First-principles data

AM05 predicts that Zr2AgCu (space group P4/mmm) has a mean atomic volume of 17.6 Å³/atom.

GGA-PBEsol gives monoclinic LaNi4Y3 (space group #8) a mean atomic volume of 19.8 Å³/atom.

PBEsol+D3(BJ) gives trigonal O6SSnSr (space group #149) a mean atomic volume of 12.6 Å³/atom.

Measurements on CSi (P63mc) find a volume of 10.34 Å³/atom (8-layer polytype, diffraction). GFN1-xTB (tight binding) predicts that 8H-CSi (space group #186) has a mean atomic volume of 11.3 Å³/atom.

GGA-PBEsol predicts that triclinic MgSSeZn (space group #1) has a mean atomic volume of 21.9 Å³/atom.

Experiment gives unstrained TiPdGe (P-62m) a volume of 15.52 Å³/atom (293 K, diffraction). PET-OMat-S (machine-learned potential) gives TiPdGe (space group P-62m) (-1% uniaxial strain along [11-20]) a mean atomic volume of 15.8 Å³/atom.

OFR2 predicts that RhCu2Ga (space group P4/mmm) (+2% uniaxial strain along [110]) has a mean atomic volume of 12.6 Å³/atom.

HSE06 predicts that triclinic Ag4GeS6Ti (space group #1) has a mean atomic volume of 22.8 Å³/atom.

WC gives orthorhombic K2Pt3Se4 (space group #69) a mean atomic volume of 25.8 Å³/atom.

HSE06 predicts that orthorhombic Fe2Pd (space group #65) has a mean atomic volume of 14.0 Å³/atom.

LDA gives tetragonal RuSiY (space group #129) a mean atomic volume of 18.3 Å³/atom.

r²SCAN+D3(BJ) gives monoclinic AlISe (space group #12) a mean atomic volume of 32.3 Å³/atom.

LDA predicts that hexagonal Ag2B (space group #194) has a mean atomic volume of 13.3 Å³/atom.

GGA-PBEsol predicts that cubic FeOSc3 (space group #221) has a mean atomic volume of 15.7 Å³/atom.

GGA-PBEsol gives tetragonal LiPd6Pt4Zn (space group #139) a mean atomic volume of 14.2 Å³/atom.

GGA-PBEsol gives SrLaAg2Bi2 (space group P-3m1) a mean atomic volume of 28.2 Å³/atom.